DFT-PBEsol predicts that scheelite-type CaWO₄ (under +0.75% shear between [001] and [110]) has an elastic strain energy of 0.066 meV/atom and a σ_shear of 0.220 GPa.
EAM (force field) gives Ti₂MoCu in P4/mmm (remark: doubtful: it relaxed to a cell whose proportions differ from the given one's by over 8%) an elastic stiffness coefficient c44 of 83.70 GPa, a Poisson's ratio from the Hill-averaged bulk and shear moduli of 0.308, a longitudinal sound velocity v_l (polycrystalline) of 5.635 km/s, a speed of sound (shear waves, polycrystal) of 2.968 km/s and a θ_D from elastic constants of 394.1 K.
GLLB-SC gives ZnTe in P6₄22 (uniaxial strain ε = -1.6% along [1-100]) a computed VBM–CBM gap of 0.95 eV. Measurements on unstrained ZnTe (F-43m) find a band gap of 2.26 eV.
DFT-PBEsol gives InGaAs₂O₈ in P-1 (remark: doubtful) a total (electronic + ionic) dielectric constant of 19.3.
DFT (r2SCAN) gives Ag2ScGaSe2Te2 in C2 a lowest zone-centre optic mode frequency (negative when imaginary) of 23.40 cm⁻¹.
DFT (r2SCAN) predicts that Sr₂Au₃Ge in R-3m (+1.5% (0001) biaxial strain, out-of-plane dimension fixed) has a density of states within about 0.2 eV of the Fermi energy of 0.387 states/eV per atom, an elastic strain energy of 5.138 meV/atom and an average in-plane stress (tensile positive) of 2.252 GPa.
vdW-DF2 predicts that ordered Hf₀.₅Ti₀.₅Zn in P4/mmm has a density of states within about 0.4 eV of the Fermi energy of 0.880 states/eV per atom.
rVV10 gives ordered ZrS₁.₅Se₀.₅ in P-3m1 a m_e* of 0.49 mₑ.
DFT (r2SCAN) predicts that Ba₂CuO₃ in Immm (+1.5% isotropic strain within the (001) plane) has a V/N of 17.3 Å^3/atom.
LDA+SOC predicts that WGe in P2₁3 (uniaxial strain ε = -3% along [111]) has a density of states within about 0.2 eV of the Fermi energy of 0.609 states/eV per atom.
PBEsol+DMFT gives TiPtSi in F-43m a largest screened d-shell local moment in the paramagnetic phase of 0.042 μ_B and a largest instantaneous d-shell moment m_inst of 1.573 μ_B.
PET-MAD-S 1.6 (machine-learned potential) predicts that PtPbF₆ in R-3 has an elastic stiffness coefficient c44 of 14.89 GPa, a Poisson's ratio from the Hill-averaged bulk and shear moduli of 0.349, a longitudinal sound velocity v_l (polycrystalline) of 2.168 km/s, a speed of sound (shear waves, polycrystal) of 1.043 km/s and a θ_D from elastic constants of 139.3 K.